{"formula": "Al8 As1 P7", "sg": "Fmm2, #42", "xc": "MGGAC", "me* [m_0]": 0.33}
{"formula": "Pd2ScTe3", "sg": "P-3m1", "xc": "GGA-PBEsol", "remark": "doubtful: the cell is unstable against strain in DFT", "elastic stiffness c11 [GPa]": 67.97, "elastic stiffness c12 [GPa]": 82.37, "elastic stiffness c13 [GPa]": 59.64, "elastic stiffness c33 [GPa]": 63.88, "elastic stiffness c44 [GPa]": 11.27}
{"formula": "Ca2 S1 Sb2 Sr2", "sg": "I4/mmm, #139", "xc": "GLLB-SC", "me* [m_0]": 0.32}
{"formula": "Mo3S4", "sg": "R-3", "case": "+3% shear strain between [11-20] and [0001]", "xc": "r²SCAN", "energy difference ΔE with respect to the unstrained lattice [meV atom⁻¹]": 1.945, "τ [GPa]": 1.078}
{"formula": "Ba1 Ni1 O8 Se2", "sg": "R-3, #148", "xc": "HSE", "computed band gap Eg [eV]": 5.0}
{"formula": "V2TaIr9", "sg": "P4/mmm", "xc": "HSEsol", "computed band gap Eg [eV]": 0.0}
{"formula": "zinc sulfide", "sg": "P6₃mc, #186", "case": "at 5 GPa", "xc": "GGA-PBEsol", "atomic volume [Å³/atom]": 18, "expt.": "ZnS (16-layer polytype, P63mc) at ambient pressure: volume 19.78 Å³/atom (diffraction)"}
{"formula": "La4 Mg4 N4 O3 S1", "sg": "Cm, #8", "case": "+1.5% biaxial strain in the (001) plane", "xc": "GGA-PBEsol", "atomic volume [Å³/atom]": 17}